Simulation summary

According to GGA-PBEsol, Hf<sub>2</sub>N<sub>2</sub>S in P6<sub>3</sub>/mmc, #194 has an average volume per atom of 13.8 Å³ per atom.
According to GGA-PBEsol, SrPbCl<sub>4</sub> in P4/mmm, #123 has an average volume per atom of 27.6 Å³ per atom.
According to GGA-PBEsol, ZrSiGe<sub>2</sub>O<sub>8</sub> in Immm, #71 (at 5 GPa) has an average volume per atom of 9.7 Å³ per atom.
At the SevenNet-l3i5 (machine-learned potential) level, PdAu<sub>4</sub>Sn in C2/m, #12 (biaxial ε<sub>∥</sub> = +2.25%, (010) plane) shows an average volume per atom of 18.6 Å³ per atom.
At the HSE06 hybrid DFT level, BaAgSn<sub>3</sub> in I4mm, #107 shows an average volume per atom of 29.0 Å³ per atom.
At the HSE06 hybrid DFT level, SnSi3Ge6 in Cm shows an average volume per atom of 23.1 Å³ per atom.
According to GFN1-xTB (tight binding), alpha-Sn in Fd-3m (at 1 GPa) has an average volume per atom of 33.9 Å³ per atom. Experiment gives Sn (Fd-3m) at ambient pressure a volume of 34.19 Å³/atom (diffraction).
At the SevenNet-0 (machine-learned potential) level, RbAsS2 in Cc shows an average volume per atom of 34.9 Å³ per atom.